Computed values

## PdAg₂CuSn₂ (Immm), at the lattice parameters of NiAg₂CuSn₂
PBEsol results
N(E) within ~0.2 eV of E_F: 0.368 states/eV per atom

## LaV₂ (P6/mmm)
MS-PBEl results
remark: not the ground state; doubtful
heat of formation: 0.80 eV per atom

## Rb₂RuI₆ (Fm3̄m)
PBEsol results
maximum spin magnetic moment on a single atom: 1.197 μB

## C₁₆H₁₀ZnN₄O₂ (P1̄), under 1 GPa pressure
LAK results
hole effective mass m_h* harmonically averaged over directions: 1.971 mₑ

## KTlO (C2/m), +0.8% uniaxial strain along [100]
PBEsol results
average volume per atom: 23.1 A^3/atom
experiment: unstrained KTlO (C2/m): volume = 23.41 Å³/atom (diffraction)

## Mn₁₄FeSn (Amm2)
SevenNet-0 (machine-learned potential) results
polycrystalline shear modulus in the Voigt-Reuss-Hill approximation: 49.81 GPa
VRH Young's modulus: 140.1 GPa
Poisson's ratio (Voigt–Reuss–Hill average): 0.406
polycrystalline P-wave velocity: 6.061 km/s
polycrystalline shear wave velocity: 2.411 km/s
Debye temperature from elastic constants: 361.0 K

## Nb₂Au (C2/m)
r2SCAN+rVV10 results
calculated band-gap energy: 0.00 eV

## Y₄Ir₇Pb₆ (Im3̄m)
OFR2 results
N(E) within ~0.4 eV of E_F: 0.408 states/eV per atom